Simulation summary

We ran GGA-PBEsol on Ga2InAlS6 (R3, no. 146) and found that its volume is 19 Å³/atom.

When GaN (P-6m2) is calculated with r²SCAN, the volume is 10 Å³/atom. As measured, GaN (P63mc) has a volume of 11.52 Å³/atom (diffraction).

We ran GFN1-xTB (tight binding) on CdPb3Se4 (C2/m, no. 12) (+1.5% biaxial strain in the (100) plane) and found that its volume is 26 Å³/atom.

We ran GGA-PBEsol on Ti2SnBa3O9 (P4/mmm, no. 123) and found that its volume is 13 Å³/atom.

We ran PET-OMat-S (machine-learned potential) on GaInTeSe (P2/m, no. 10) (at 3 GPa) and found that its volume is 25 Å³/atom.

When Bi2Sb2Se3Te3 (C2/m) is calculated with SevenNet-l3i5+D3(BJ) (machine-learned potential), the volume is 30 Å³/atom.

When NiAs-type molybdenum mononitride (P6_3/mmc, no. 194) is calculated with PET-OMat-S (machine-learned potential), the volume is 10 Å³/atom. In the lab, MoN (P63mc) shows a volume of 10.01 Å³/atom (diffraction).

We ran GGA-PBEsol on NbO2 (I41/amd) and found that its volume is 12 Å³/atom. In the lab, NbO2 (I41/a) shows a volume of 11.59 Å³/atom (diffraction).

When alumotantite (aluminium tantalate) (-1% biaxial strain in the (001) plane) is calculated with PET-MAD-S 1.6 (machine-learned potential), the volume is 10 Å³/atom. In experiments on unstrained AlTaO4 (Pbcn), the volume is 10.06 Å³/atom (diffraction).

When CdI2-type magnesium iodide (P-3m1, no. 164) (+1.2% biaxial strain in the (0001) plane) is calculated with PBE+D3(BJ), the volume is 34 Å³/atom. Experimentally, unstrained MgI2 (P-3m1) has a volume of 34.18 Å³/atom (150 K, diffraction).

When CuPtCo2 (Cm, no. 8) is calculated with GGA-PBEsol, the volume is 12 Å³/atom.

When ordered Hf0.25Ti0.75N (R-3m, no. 166) (+1% uniaxial strain along [0001]) is calculated with GGA-PBEsol, the volume is 10 Å³/atom.

We ran GGA-PBE on NbHfLaNaO6 (F-43m, no. 216) and found that its volume is 13 Å³/atom.

When Si6GeC5 (P31m, no. 157) (+1.5% uniaxial strain along [11-20]) is calculated with r²SCAN, the volume is 12 Å³/atom.

We ran GGA-PBEsol on Ga8P3NAs4 (R3m, no. 160) (-0.75% biaxial strain in the (0001) plane) and found that its volume is 20 Å³/atom.

We ran SevenNet-l3i5 (machine-learned potential) on Ni6Ir2GeSi7 (Pm, no. 6) (+1% biaxial strain in the (001) plane) and found that its volume is 13 Å³/atom.